| Compound | Symmetry | Case | Functional | Remark | Result | observed |
|---|---|---|---|---|---|---|
| ZnTe, doped with 10^19.1 cm⁻³ Li and 10^20.7 cm⁻³ S, grown at 1000 °C with anion share 1 | - | - | VASP (PBEsol) | - | decimal logarithm of the hole number density per cubic centimetre 19.58; acceptor ionisation energy 0.0447 eV; log10 of the compensating charge density in cm⁻³ 16.16; supersaturation in energy terms -0.0178 eV | - |
| CdI2-type magnesium diiodide | - | - | r2SCAN+rVV10 | - | density ρ 4.49 g/cm^3; energy relative to the most stable decomposition products -654 meV/atom; E_coh 2.80 eV atom⁻¹ | density 4.43 g/cm³ (hexagonal), cohesive energy 174.3 kcal/mol (298 K) |
| RbBaPt4 | F-43m | - | r2SCAN+rVV10 | - | heat of formation -0.55 eV atom⁻¹ | - |
| BiSF | P21/m | (100) surface | r2SCAN+rVV10 | - | γ_surf 0.44 J/m2 | - |
| KNi4H2Se2 | Cmmm | - | PBE | - | volume per atom 14.0 Å3/atom | - |
| ZrVP(100) | Pnma | - | r2SCAN+rVV10 | - | vacuum work function 4.64 eV | - |
| K2Pd3Ga | P6_3/mmc | - | r²SCAN | - | volume per atom 20.3 Å3/atom | - |
| Rb3Au7 | Cmmm | - | PBE | - | magnetic moment 0.00 μB/atom | - |
| ScZnPO | R-3m | - | r²SCAN | - | density ρ 4.46 g/cm^3; energy relative to the most stable decomposition products 93 meV/atom; E_coh 4.84 eV atom⁻¹ | - |
| Li4MoO5 | P-1 | - | r²SCAN | - | density ρ 3.85 g/cm^3; energy relative to the most stable decomposition products 11 meV/atom; E_coh 4.90 eV atom⁻¹ | - |
| delafossite silver aluminium oxide | R-3m | - | DD-r2SCANH with spin-orbit coupling | - | calculated band gap 3.36 eV | band gap 3.2 eV (3-layer polytype, powder, diffuse reflectance) |
| Ge on Ge at +1% strain, with Al–P pairs | - | - | PBEsol | - | strain magnitude in the barrier 1.00 % | - |
| ThPt2Ge2 | I4/mmm | - | r2SCAN+rVV10 | - | heat of formation -0.88 eV atom⁻¹ | - |
| RaPd3 | R-3m | H_i | r²SCAN | - | single-atom hydrogen binding energy in the host 0.60 eV; relaxation volume of one H interstitial 5.2 Å³; H-induced change in net cell magnetic moment (one atom added) -0.69 μ_B | - |
| SnSe doped to 10^20.45 cm⁻³ with sodium and grown at 700 °C with the anion chemical potential a fraction 1 of the way from the anion-poor to the anion-rich limit | - | - | VASP (PBEsol) | - | decimal logarithm of the hole number density per cubic centimetre 20.60; log10 of the compensating charge density in cm⁻³ 15.98; supersaturation in energy terms -0.211 eV | - |
| KSiHS | Pnma | - | HSE06 | - | calculated band gap 2.08 eV | - |
| RhPtGa3 | P3m1 | - | r²SCAN | - | heat of formation -0.62 eV atom⁻¹ | - |
| MnBrCl | P2_1/c | - | r2SCAN+rVV10 | - | density ρ 3.83 g/cm^3; energy relative to the most stable decomposition products 4 meV/atom; E_coh 3.53 eV atom⁻¹ | - |
| orthorhombic strontium zirconium oxide | Pnma | - | r²SCAN | - | density ρ 5.42 g/cm^3; energy relative to the most stable decomposition products -38 meV/atom; E_coh 6.79 eV atom⁻¹ | density 5.48 g/cm³ |
| CaScO2Cl | C2/m | - | r²SCAN | - | density ρ 2.92 g/cm^3; energy relative to the most stable decomposition products 21 meV/atom; E_coh 6.01 eV atom⁻¹ | - |
| YScZr3Te | Cmcm | - | r²SCAN | - | heat of formation -0.48 eV atom⁻¹ | - |
| Er3Ni2Bi3 | Imm2 | - | PBEsol | - | density ρ 11.01 g/cm^3; DOS(EF) 0.15 per eV per atom | - |
| GaN doped to 10^16 cm⁻³ with magnesium and grown at 1400 °C with the anion chemical potential a fraction 0.74 of the way from the anion-poor to the anion-rich limit | - | - | VASP (PBEsol with hybrid band edges) | - | acceptor ionisation energy 0.529 eV | - |
| La2PdAu | P2_1/m | - | r²SCAN | - | volume per atom 26.6 Å3/atom | - |
| K7Bi9O24 | Pm | nonmagnetic calculation | r²SCAN | - | calculated band gap 0.00 eV | - |
| AlB2-type magnesium diboride | - | - | PBE | - | magnetic moment 0.00 μB/atom | - |
| Sb(PO4)F2 | P4/n | - | r2SCAN+rVV10 | - | STH binding energy 1.05 eV; depth of the in-gap state of the self-trapped hole 2.59 eV | - |
| La2CoPd | Amm2 | - | r²SCAN | - | density ρ 7.56 g/cm^3; E_coh 4.52 eV atom⁻¹; DOS(EF) 0.48 per eV per atom | - |
| four-coordinate vacancy with Sc and Mg neighbors in Y2O3 (Δμ(O) = −2 eV) | - | - | Our DFT code (r2SCAN, Freysoldt) | - | first-electron trap depth 1.60 eV; effective U 0.899 eV | - |
| Sm2RhSi2(20-1) | C2/m | - | r²SCAN | - | vacuum work function 2.63 eV | - |
| WMoC2 | P-6m2 | - | r²SCAN | - | magnetic moment 0.00 μB/atom | - |
| WFeP | Pnma | - | r²SCAN | the magnetic order is undecided | maximum atomic magnetic moment μ_max 0.17 μ_B; saturation magnetization 0.00 T; absolute DOS spin polarization at EF 0.0 %; energetic preference for ferromagnetism over the lowest-lying alternative ordering -1 meV per magnetic atom | - |